Computed values

Ge2SSe, sheet, in the Sn2SSe lattice
functional: hybrid DFT (HSE06)
calculated smallest valence-to-conduction band gap at the same k-point: 1.913 eV

CdHgZn6S8 (P3m1)
functional: PBE0@PBE
calculated smallest valence-to-conduction band gap at the same k-point: 2.554 eV

CdI2, sheet
functional: hybrid DFT (HSE06)
calculated smallest valence-to-conduction band gap at the same k-point: 3.632 eV

Ge2N2O (Cmc2_1, no. 36), under biaxial strain of -0.5% in the (001) plane
functional: DFT (PBE)
calculated smallest valence-to-conduction band gap at the same k-point: 3.028 eV

GeO2 (I-4m2, no. 119), under biaxial strain of +2% in the (100) plane
functional: HSE06@PBE
calculated smallest valence-to-conduction band gap at the same k-point: 5.178 eV
measured: unstrained GeO2 (rutile, P42/mnm): band gap = 4.68 eV

KNbO3 (P4mm, no. 99)
functional: GW (G0W0@LDA)
calculated smallest valence-to-conduction band gap at the same k-point: 3.874 eV

zinc blende GaN (F-43m, no. 216), at a pressure of 3 GPa
functional: HSE06@PBE
calculated smallest valence-to-conduction band gap at the same k-point: 2.883 eV
measured: GaN (zincblende, F-43m) at ambient pressure: band gap = 3.3 eV (low temperature)

HgIn2S4 (I-4), at 2 GPa
functional: HSE06@PBE
calculated smallest valence-to-conduction band gap at the same k-point: 1.954 eV
measured: HgIn2S4 (Fd-3m) at ambient pressure: smallest direct gap = 1.75 eV (optical reflection)

GeS2 (Ibam), -2.4% biaxial strain in the (001) plane
functional: SCAN
calculated smallest valence-to-conduction band gap at the same k-point: 2.260 eV

SnGe2SiO8 (Cmmm)
functional: HSE06@PBE
calculated smallest valence-to-conduction band gap at the same k-point: 3.656 eV

Pb2TiSnO6 (Pmm2)
functional: hybrid DFT (HSE06)
calculated smallest valence-to-conduction band gap at the same k-point: 3.400 eV

In3Ga2Al3N8 (P3m1, no. 156)
functional: DFT (PBEsol)
calculated smallest valence-to-conduction band gap at the same k-point: 0.586 eV